DFT results

DFT-r2SCAN gives Hg$_{2}$Se$_{3}$Sn$_{4}$Te$_{3}$ [P2/m] (external pressure of 4 GPa) an average volume per atom of 26.8 Å³/atom.
PBE0 predicts that GeO$_{8}$TiZr$_{2}$ [Cm] (biaxial ε$_{∥}$ = +1%, (100) plane) has a calculated E$_{g}$^dir of 5.861 eV.
rVV10 predicts that HfSe2 [P63/mmc] (remark: doubtful) has a DOS within ~0.2 eV of E$_{F}$ of 0.156 states/eV per atom.
When HgLi (Pm-3m) is measured, the volume is 17.76 Å³/atom (diffraction). DFT-PBE gives CsCl-type HgLi an average volume per atom of 18.5 Å³/atom.
DFT-PBE gives SSeSn [Cc] (-1.6% axial strain in the [010] direction) a hole effective mass m$_{h}$* harmonically averaged over directions of 0.917 m_e.
PBE0@PBE gives K$_{2}$PtSSe [Pmmm] a calculated E$_{gap}$ of 2.79 eV.
PBE+D3(BJ) gives Bi$_{5}$SbTe$_{6}$ [P3m1] (biaxial ε$_{∥}$ = +0.75%, (0001) plane) a lattice strain perpendicular to the (0001) planes of -0.792 %.
DFT-PBEsol gives tantalum mononitride [P6$_{3}$/mmc] a lowest Γ-point phonon frequency excluding acoustic modes (imaginary reported as negative) of 120.0 cm-1.
r²SCAN+rVV10 gives CuGeMg$_{2}$O$_{4}$ [Cm] (-0.75% axial strain in the [001] direction) a DOS within ~0.2 eV of E$_{F}$ of 0.307 states/eV per atom.
DFT-PBE predicts that strontium zirconium vanadium oxide (Sr$_{2}$ZrVO$_{6}$) [P4/mmm] has a lattice parameter along the a axis of 5.670 Å, a unit-cell edge length c of 4.056 Å, a ρ of 5.265 g/cm³ and an average nearest-neighbor distance of 2.138 Å.
PET-OMAD-S (machine-learned potential) predicts that tin silicide (Sn$_{9}$Si) [R3m] has a ΔE$_{f}$ of 0.05 eV atom⁻¹.
DFT-r2SCAN gives beta′-AgZn [Pm-3m] (-1% uniaxial strain along [111]) a DOS within ~0.2 eV of E$_{F}$ of 0.234 states/eV per atom, a mean magnitude of the group velocity on the Fermi surface of 15.22 10⁵ m/s, a strain-induced change in total energy of 0.717 meV/atom and a σ$_{uniaxial}$ (tensile > 0) of -1.527 GPa.
DFT (LDA) predicts that Al$_{2}$AsP [R3m] (+1% biaxial strain in (0001), no Poisson relaxation) has a strain-induced change in total energy of 2.683 meV/atom and an average in-plane stress (tensile positive) of 1.963 GPa.
PET-MAD-S 1.6 (machine-learned potential) predicts that tungsten molybdenum selenide (WMoSe$_{6}$) [P4mm] (remark: doubtful: it relaxed to a cell whose proportions differ from the given one's by over 8%) has a lowest Γ-point phonon frequency excluding acoustic modes (imaginary reported as negative) of -32.71 cm-1.
SevenNet-0 (machine-learned potential) predicts that calcium mercury silicide (Ca$_{2}$Hg$_{3}$Si) [R-3m] has an isotropic shear modulus μ (Hill approximation) of 9.30 GPa, a Young's modulus E in the Hill approximation of 26.02 GPa, an elastic constant C$_{11}$ of 55.55 GPa, an elastic constant C$_{12}$ of 39.07 GPa, an elastic constant C$_{13}$ of 34.51 GPa and an elastic constant C$_{33}$ of 60.45 GPa.
DFT-PBEsol predicts that GePd$_{2}$Si [Pmc2$_{1}$] has a DOS within ~0.2 eV of E$_{F}$ of 0.282 states/eV per atom.
PET-OMAD-S (machine-learned potential) gives intermetallic GaAl$_{2}$ [I4/mmm] (external pressure of 5 GPa) an average volume per atom of 15.5 Å³/atom.
DFT-PBEsol predicts that strontium titanium lead oxide (Sr$_{2}$TiPbO$_{6}$) [P4/mmm] has a ρ of 6.543 g/cm³, an average nearest-neighbor distance of 2.147 Å, a lattice parameter along the a axis of 5.719 Å, a unit-cell edge length c of 4.084 Å and a mean distance d$_{avg}$ of the 12 nearest atoms from the Sr site of 2.870 Å.
DFT-PBE gives intermetallic YGa$_{3}$ [Pm-3m] (external pressure of 10 GPa) an average volume per atom of 17.5 Å³/atom.
When AlN (P63mc) is measured, the volume is 10.43 Å³/atom (diffraction). DFT (LDA) predicts that aluminum nitride [Fm-3m] has an average volume per atom of 8.1 Å³/atom.
DFT (LDA) predicts that CdZnS2 [P-6m2] (remark: doubtful) has an electron effective mass m* of 3.11 m_e.
PET-OMat-S (machine-learned potential) gives indium gallium nitride (InGa$_{2}$N$_{3}$) [P3m1] an elastic constant C$_{44}$ of 66.55 GPa.
DFT-PBE gives intermetallic Ti$_{4}$MnBi$_{2}$ [I4/mcm] an average volume per atom of 20.0 Å³/atom.
PBE0@PBE predicts that KLiH2S2 [P-4m2] has a calculated E$_{g}$^dir of 4.931 eV.
In experiments on BaTiO3 (Pm-3m), the density is 6.02 g/cm³ (cubic) and a = 4.009 Å (cubic perovskite, above the Curie point). DFT-PBEsol gives cubic BTO [Pm-3m] a ρ of 6.149 g/cm³, an average nearest-neighbor distance of 2.154 Å, a lattice parameter along the a axis of 3.978 Å and a mean distance d$_{avg}$ of the 12 nearest atoms from the Ba site of 2.813 Å.
PET-OMat-S+D3(BJ) (machine-learned potential) predicts that scandium indium nitride (Sc$_{4}$InN$_{5}$) [I4/m] has an isotropic shear modulus μ (Hill approximation) of 139.1 GPa, a Young's modulus E in the Hill approximation of 338.7 GPa, an elastic constant C$_{11}$ of 376.2 GPa, an elastic constant C$_{12}$ of 110.2 GPa, an elastic constant C$_{13}$ of 113.5 GPa and an elastic constant C$_{33}$ of 372.9 GPa.
PW91 predicts that FH$_{2}$Sc [P4/mmm] has a bulk modulus of 57 GPa.
PET-OMAD-S (machine-learned potential) predicts that tantalum niobium carbide (TaNbC$_{2}$) [C2] has a bulk modulus of 291 GPa.
DFT-PBEsol gives As$_{2}$Ga$_{4}$InP$_{3}$ [R3m] a lattice parameter along the a axis of 3.968 Å, a unit-cell edge length c of 48.71 Å, a ρ of 4.774 g/cm³ and an average nearest-neighbor distance of 2.389 Å.
GLLB-SC predicts that Ge$_{4}$SSe$_{2}$Te [Pm] (+3% axial strain in the [010] direction) has a hole effective mass m$_{h}$* harmonically averaged over directions of 0.357 m_e.
PET-OMat-S (machine-learned potential) gives intermetallic TiNb$_{3}$Cu$_{6}$Al$_{2}$ [P-3m1] an average volume per atom of 14.5 Å³/atom.
WC gives BiSb [R3m] (remark: doubtful: it includes the strain energy of another functional's geometry) a ΔE relative to P4/mmm of -41.50 meV/atom.